First-principles data

Within PBEsol, an aluminum-on-silicon substitution in rhombohedral HfSiC2 (R3m) (1 in 7) is found to have a lattice constant a of 3.304 Å, a lattice constant c of 16.62 Å, a mean distance from the doped site to its 4 nearest neighbours of 2.103 Å and a change in volume per atom of 1.015 %.
rhombohedral intermetallic Au2In3Sn (R3m) was studied in PET-OMAD-S (machine-learned potential), where its elastic constant C44 equals 12.51 GPa.
A nitrogen-on-oxygen substitution in tetragonal zinc(II) oxide (ZnO) (P4_2/mnm) (under +3% of biaxial strain in the (001) plane, 1 in 16) was studied in PBEsol (remark: doubtful), where its net spin moment of the cell equals 0.908 μB.
Within PBE, the (100) surface of tetragonal yttrium nickel silicide (YNi2Si2) (I4/mmm) (3.9 Å film) is found to have a work function of 4.4 eV.
The (010) surface of Cd2HgSTe2 (Imm2) (8.9 Å film) was studied in WC (remark: doubtful: it includes the strain energy of another functional's geometry), where its surface energy equals 0.2 J/m².
Within PBEsol, the (010) surface of monoclinic titanium iridium oxide (TiIrO4) (P2_1/c) (6.9 Å film) is found to have a mean distance to the nearest neighbour of 1.875 Å, a distance between the film's outermost nuclei of 6.677 Å and a shortest distance between two atoms of 1.811 Å.
The (100) surface of tetragonal hafnia (HfO2) (P4_2/nmc) (8.8 Å film) was studied in LDA, where its mean distance to the nearest neighbour equals 2.033 Å, its distance between the film's outermost nuclei equals 7.174 Å and its shortest distance between two atoms equals 1.986 Å.
A neutral silicon vacancy defect (site 2 of 2) in orthorhombic platinum palladium silicide (PtPdSi2) (Pmn2_1) (under +1.6% of biaxial strain in the (001) plane (on the ordered crystal's own axes), 32-atom cell) was studied in LDA, where its mean outward shift of the defect site's first shell of neighbours equals 0.011 Å and its largest shift of a host atom equals 0.117 Å.
Within r2SCAN, the (10-11) surface of KSbO3 (R-3) (9.1 Å film) is found to have an ionization potential of 4.9 eV.
Within r2SCAN, a hexagonal intermetallic CaGa2(10-10) slab (P6_3/mmc) (15.3 Å film) is found to have a surface energy of 1.5 J/m².
BN (F-43m) was studied in PBE, where its volume equals 6 Å³ per atom. As measured, it has a volume of 5.91 Å³/atom (diffraction).
tetragonal zirconium monosulfide (ZrS) (P4/nmm) was studied in PBE, where its density of states within about 0.2 eV of the Fermi level equals 0.645 states/eV per atom.